Simulation summary

As measured, NaNbCl6 (P21/c) has a volume of 26.04 Å³/atom (diffraction). According to r²SCAN+rVV10, NaNbCl6 (sodium hexachloroniobate(V)) [No. 149] has a mean atomic volume of 25.4 Å^3/atom.
According to r²SCAN+U, Ca2Co3O8 [No. 2] has a mean atomic volume of 11.1 Å^3/atom.
At the optB86b-vdW level, Cs2SrCaBr6 [No. 12] shows a mean atomic volume of 36.5 Å^3/atom.
At the r²SCAN+U level, In2Hf3O9 [C2] shows a mean atomic volume of 11.9 Å^3/atom.
At the r²SCAN+rVV10 level, Cs3Ag4C16Cl7 [No. 6] shows a mean atomic volume of 17.9 Å^3/atom.
According to r²SCAN+U, Fe2ScVO6 [No. 146] has a mean atomic volume of 10.6 Å^3/atom.
According to r²SCAN+U+rVV10, Cs3FeCl2F4 [P4/mmm] has a mean atomic volume of 23.1 Å^3/atom.
In the lab, Ba2ZnAs2 (Ibam) shows a volume of 30.14 Å³/atom (200 K, diffraction). According to PBE, Ba2ZnAs2 [No. 72] has a mean atomic volume of 31.1 Å^3/atom.
At the r2SCAN level, Cs3AcV2O8 [No. 164] shows a mean atomic volume of 20.8 Å^3/atom.
According to PBE, Lu2FeGa6 [No. 225] has a mean atomic volume of 17.8 Å^3/atom.
At the r2SCAN level, Na2LaFe3O9 [No. 164] shows a mean atomic volume of 10.6 Å^3/atom.
At the PBE level, Pt2ZrAl [No. 194] shows a mean atomic volume of 17.4 Å^3/atom.